Task: estimate the DFT (PBEsol) result for ordered Hf0.5Zr0.5 (space group No. 187) (+2% biaxial strain in the (0001) plane) (remark: without LO-TO splitting).
Answer: top zone-centre optical mode 139 cm⁻¹

Q: What does PBE+D3(BJ) give for Al3 As2 Sb1 (space group No. 119) (remark: without LO-TO splitting)?
A: The top zone-centre optical mode is 371 cm⁻¹.

Q: What does MACE-MPA-0 (machine-learned potential) give for Fe1 La1 Si1 (space group No. 129) (remark: without LO-TO splitting)?
A: The top zone-centre optical mode is 342 cm⁻¹.

Task: estimate the SevenNet-0 (machine-learned potential) result for Ir1 Ni2 Pt1 Si4 (space group No. 6) (remark: without LO-TO splitting).
Answer: top zone-centre optical mode 370 cm⁻¹

Task: estimate the PET-OMAD-S (machine-learned potential) result for a 2D form of Se1 Te1 Zr1 (on the lattice of MoSeTe) (remark: without LO-TO splitting).
Answer: top zone-centre optical mode 290 cm⁻¹

Task: estimate the DFT (PBEsol) result for Th3Ge2 (space group P4/mbm) (-1.5% biaxial strain in the (001) plane) (remark: without LO-TO splitting).
Answer: top zone-centre optical mode 207 cm⁻¹

Task: estimate the MACE-MPA-0 (machine-learned potential) result for CaCl2-type calcium dibromide (remark: doubtful; without LO-TO splitting).
Answer: top zone-centre optical mode 196 cm⁻¹

Q: What does revPBE give for rutile SnO2 (space group P42/mnm) (+1.5% uniaxial strain along [001], other dimensions held) (remark: without LO-TO splitting)?
A: The top zone-centre optical mode is 660 cm⁻¹.
In the lab, unstrained SnO2 (rutile, P42/mnm) shows a highest zone-centre phonon of 782 cm⁻¹ (single crystal, B2g, Raman active).

Task: estimate the SevenNet-0+D3(BJ) (machine-learned potential) result for aluminum orthoniobate (AlNbO4) (space group No. 115) (remark: without LO-TO splitting).
Answer: top zone-centre optical mode 718 cm⁻¹

Q: What does MACE-MPA-0 (machine-learned potential) give for Zn4AlVO8 (space group P2/m) (remark: without LO-TO splitting)?
A: The top zone-centre optical mode is 697 cm⁻¹.

Q: What does GFN1-xTB (tight binding) give for BAs (space group P63/mmc) (remark: without LO-TO splitting)?
A: The top zone-centre optical mode is 851 cm⁻¹.
As measured, BAs (zinc blende, F-43m) has a highest zone-centre phonon of 698 cm⁻¹ (single crystal, 294 K, Raman spectroscopy).

Q: What does SevenNet-0 (machine-learned potential) give for Al1 Ga2 N2 Sb1 (space group No. 156) (remark: without LO-TO splitting)?
A: The top zone-centre optical mode is 559 cm⁻¹.

Q: What does PET-MAD-S 1.6 (machine-learned potential) give for ordered InP0.5Sb0.5 (space group No. 160) (at 8 GPa) (remark: without LO-TO splitting)?
A: The top zone-centre optical mode is 346 cm⁻¹.

Task: estimate the DFT (PBEsol) result for ordered K0.5Li0.5TaO3 (space group No. 146) (-0.75% biaxial strain in the (0001) plane) (remark: without LO-TO splitting).
Answer: top zone-centre optical mode 939 cm⁻¹

Task: estimate the SevenNet-l3i5 (machine-learned potential) result for a 2D form of Al1 B1 C1 O1 (remark: without LO-TO splitting).
Answer: top zone-centre optical mode 1093 cm⁻¹

Q: What does PET-OMat-S (machine-learned potential) give for HfTa2Nb2N5 (space group R-3m) (remark: without LO-TO splitting)?
A: The top zone-centre optical mode is 526 cm⁻¹.